Computed values

- tetragonal Ru5Pt4Mn (space group P4/mmm): MACE-MPA-0 (machine-learned potential) (remark: not the ground state) E_f 0.05 eV/atom
- yavapaiite-type SrGeP2O8 (space group C2/m), +1.2% biaxial strain parallel to (001): GLLB-SC calculated lowest direct band-gap energy E_dir 7.270 eV
- tetragonal SrAg2F8 (space group I422): PBEsol (remark: doubtful: two programs disagree under PBEsol) reflectivity R(λ = 589 nm) 10.06 %
- rhombohedral Sc2SeTe2 (space group R3m), (0001) biaxial strain, ε_∥ = +2.4%, ε_⊥ = 0: r2SCAN+rVV10 calculated lowest direct band-gap energy E_dir 1.402 eV
- triclinic Ba2MnNiAs2N (space group P1), ↑↑↓ spin order: PBEsol cell parameter a 4.049 angstrom, unit-cell edge length b 6.037 angstrom, c lattice constant 6.684 angstrom, theoretical density 6.454 g/cm³, mean distance to the closest neighbouring atom 2.240 angstrom
- orthorhombic Ag2MgCl2Br2 (space group Cmmm): LDA E_f -1.10 eV/atom
- SiO2 (space group P6222), +1.2% uniaxial strain along [0001]: non-SCC DFTB (tight binding) volume per atom 13.0 Å^3/atom [measured: unstrained SiO2 (P6222): volume 13.23 Å³/atom (diffraction)]
- hexagonal Hf2AlO (space group P63/mmc): PBEsol+U calculated VBM–CBM gap 0.00 eV